Simulation summary

Compound  Space group  Case  Functional  Result  observed
C7H11NO5  P-1  +1% uniaxial strain along [010]  HSE06+D3(BJ)  calculated energy gap 3.88 eV  -
LiCrS2  C2/m  at 6 GPa  DFT (PBEsol)  volume 13.8 Å³ per atom  LiCrS2 (P-3m1) at ambient pressure: volume 15.57 Å³/atom (diffraction)
AuAgO2  R-3m  -  HSE06 hybrid DFT  calculated energy gap 0.00 eV  -
Zn4O3S  I-42m  -  r2SCAN meta-GGA  volume 13.5 Å³ per atom  -
Ti2TaSn  P42/mmc  -2% biaxial strain in the (001) plane  SevenNet-l3i5 (machine-learned potential)  strain energy 10.57 meV atom⁻¹; avg. in-plane stress (+ = tension) -4.649 GPa  -
Hf2InC MAX phase  P63/mmc  -  PET-OMat-S (machine-learned potential)  volume 17.8 Å³ per atom  -
Fe2PtNiN  P4/mmm  -  MACE-MPA-0 (machine-learned potential)  minimum optical phonon frequency ω_min at the Γ point (imaginary modes negative) 81.38 cm-1  -
Cs2BaSrTe2F2  P4mm  at 3 GPa  GW (G0W0 from HSE06)  calculated energy gap 2.64 eV  -